Simulation summary

At the r2SCAN level, the (100) surface of TiAuIn [F-43m] (ending in half a plane of Au over TiIn, from the bulk band edges) shows an ionization potential of 4.63 eV.
At the r2SCAN level, HfCrC [P-62m] shows a nearest neighbours (Cr–C) of 2.17 Å and a nearest neighbours (Hf–C) of 2.46 Å.
At the r²SCAN with HSE06 band edges level, a missing oxygen atom in Ti4SrBa3O12 [I4mm, No. 107] (site 8c at 0.25 0.25 0.48, in the growth that favours it most) (remark: further charges may be stable; By its imaginary polar vibration the perfect crystal would distort at 0 K, and these numbers are for the undistorted form) shows a formation energy with Fermi level in mid gap of -2.80 eV.
According to r2SCAN, the (10-12) face of ScAgS2 [P-3m1, No. 164] (S-terminated, with AgSc beneath) has a tensile surface stress averaged over directions of 0.0 N/m.
According to HSE06, yttrium at the lanthanum position complexed with germanium at the lanthanum position in A-La2O3 (remark: Ge_La–Y_La(-1) has rearranged away from the named sites; the host may rearrange around Ge_La–Y_La(-1)) has a net spin moment (charge -1) of 0 μB.
According to r2SCAN, the (10-10) surface of Ba2SrO3 [P-3m1] (ending in BaO over SrO, from the bulk band edges) has an electron affinity of 0.76 eV.
At the HSE06 level, the (101) surface of Hf7ZrO16 [I-4m2] (ending in 2 O over 2 O and 4 Hf, from the bulk band edges) shows an electron affinity of 2.01 eV.
At the r²SCAN+rVV10 level, As2O3 [P21/c] shows a layer thickness between outermost nuclei of 3.93 Å, a layer spacing in the crystal of 6.42 Å and a shortest contact between layers of 3.27 Å.
At the r2SCAN level, the (100) surface of Li5NBr2 [Immm] (ending in Li5NBr2 over Li5NBr2) shows a surface energy of 0.50 J/m2.
According to HSE06, the (001) surface of Sr2AgIrO6 [P-1] (ending in Sr2O2 over O and AgIrO2, from the bulk band edges) has an ionization potential of 4.23 eV.
At the HSE06 level, La on Ba's site in Ba3ZnON2 [P4/mmm] (site 2h at 0.5 0.5 0.28) (remark: further charges may be stable) shows a transition level above valence band (+1/0) of 1.29 eV and a transition level below conduction band (+1/0) of 0.00 eV.
At the r2SCAN level, Mo10Ag6O33 [P-1, No. 2] shows a volume of 13.3 Å³/atom. Experimentally, it has a volume of 13.71 Å³/atom (diffraction).